Computed values

GAM predicts that monoclinic MgSc5Se6 (magnesium scandium selenide) [C2/m, No. 12] has an electronic DOS in a window of about ±0.4 eV centered on the Fermi energy of 0.592 states/eV per atom. DFT-LDA predicts that tetragonal Al4AsSb3 [I-42m, No. 121] (remark: doubtful: it includes the strain energy of another functional's geometry) has an E_form of -0.21 eV atom⁻¹. HSE06 hybrid DFT gives monoclinic AgCNS [C2/c, No. 15] a calculated largest gap near E_F of 3.517 eV and a calculated ε(lowest unoccupied) − ε(highest occupied) of 3.517 eV. In experiments on AgCNS (C2/c), the band gap is 3.4 eV (powder, nanostructure, diffuse reflectance). r2SCAN meta-GGA gives trigonal Zr3CuAl3Si2 (zirconium copper aluminum silicide) [P31m, No. 157] an electronic DOS in a window of about ±0.4 eV centered on the Fermi energy of 0.354 states/eV per atom. MACE-MPA-0 (machine-learned potential) predicts that a neutral Se monovacancy (site 2 of 3) in triclinic Tl2SiSe3 [P-1, No. 2] (36-atom supercell, elemental reference states) has a ΔE_f of 1.84 eV. HSE06 hybrid DFT gives a P substitutional on Te (site 4 of 4) in monoclinic Ge8SSe3Te4 [Pm, No. 6] (sublattice concentration 1/8) (remark: doubtful: it includes the strain energy of another functional's geometry) a substitution energy of 0.89 eV. DFT (PBEsol) gives a (10-11)-oriented surface of rhombohedral Fe3Ga2 intermetallic [R-3m, No. 166] (slab thickness = 6.7 Å) an electronic DOS in a window of about ±0.2 eV centered on the Fermi energy of 0.823 states/eV per atom, a spin polarization near the Fermi level of -36.63 % and a highest spin magnetic moment among all atomic sites of 2.736 μB. DFT (PBEsol) gives monoclinic Sc2Ni2Si (scandium nickel silicide) [C2/c, No. 15] (remark: without LO-TO splitting) a highest-frequency Γ mode without LO–TO splitting of 376 cm^-1. HSE06 hybrid DFT gives a (1 0 0)-oriented surface of monoclinic LaAg5Zn7 intermetallic [C2, No. 5] (slab thickness = 9.1 Å) a work function φ of 4.04 eV. DFT-LDA gives Cd substituting for In in Rh7In [Fm-3m] (1 in 4) (remark: doubtful: it includes the strain energy of another functional's geometry) a substitution energy of 0.94 eV. DFT (PBEsol) predicts that tetragonal Sc4NbCo5 intermetallic [P4/mmm, No. 123] has an E_form of -0.30 eV atom⁻¹. PET-MAD-S 1.6 (machine-learned potential) predicts that a Te substitutional on Sb in orthorhombic Ga4NP2Sb [Pmm2, No. 25] (sublattice concentration 1/4) has a substitution energy of -0.28 eV. MS-PBEl gives a (1 0 1)-oriented surface of tetragonal Rh4CoAl5 intermetallic [P4/mmm, No. 123] (slab thickness = 11.6 Å) a magnetization M of 0.07 μB/atom. HSE06 hybrid DFT gives a (1 0 0)-oriented surface of tetragonal HfZrAg intermetallic [P4/nmm, No. 129] (slab thickness = 6.2 Å) a calculated bandgap of 0.00 eV. HSE06 hybrid DFT predicts that a Cu substitutional on Ni in rhombohedral IrNi intermetallic [R-3m, No. 166] (sublattice concentration 1/16) has an electronic DOS in a window of about ±0.4 eV centered on the Fermi energy of 0.786 states/eV per atom. DFT (PBEsol) predicts that the rhombohedral Ti2V2C3N (11-20) surface [R-3m, No. 166] (slab thickness = 7.4 Å) has an electronic DOS in a window of about ±0.2 eV centered on the Fermi energy of 0.482 states/eV per atom. r2SCAN+SOC gives tetragonal WPt5Cu4 intermetallic [P4/mmm, No. 123] (remark: doubtful: it includes the strain energy of another functional's geometry) an E_form of -0.18 eV atom⁻¹. DFT (PBEsol) predicts that a (1 1 0)-oriented surface of monoclinic MnAu8Cu2 intermetallic [C2/m, No. 12] (slab thickness = 7.7 Å) (remark: doubtful: the result may have an error that comes from the set-up or the analysis) has a highest spin magnetic moment among all atomic sites of 4.101 μB. DFT (PBEsol) gives tetragonal CoPtNi2 intermetallic [I-4m2, No. 119] a bulk modulus B of 242 GPa. DFT (PBEsol) predicts that a Bi substitutional on Cu in delafossite YCuO2 [R-3m, No. 166] (sublattice concentration 1/13) has a total spin magnetic moment of the cell of 2 μB. DFT (PBEsol) predicts that an As substitutional on Sc (8-fold site) in hexagonal Sc5Si3 (scandium silicide) [P6_3/mcm, No. 193] (sublattice concentration 1/20) has a substitution energy of 1.60 eV. r2SCAN meta-GGA gives a Te substitutional on Se (site 1 of 3) in monoclinic La6BiSe5 (lanthanum bismuth selenide) [C2/m, No. 12] (sublattice concentration 1/15) a substitution energy of 1.00 eV. BEEF-vdW predicts that a neutral Cd-on-Te antisite (site 1 of 5) in MgCd5STe5 [P3m1] (36-atom cell, from the pure elements) (remark: doubtful: it includes the strain energy of another functional's geometry) has a ΔE_f of 2.76 eV. r2SCAN meta-GGA predicts that trigonal Ti3S4Se2 [P3m1, No. 156] has an electronic DOS in a window of about ±0.4 eV centered on the Fermi energy of 0.227 states/eV per atom.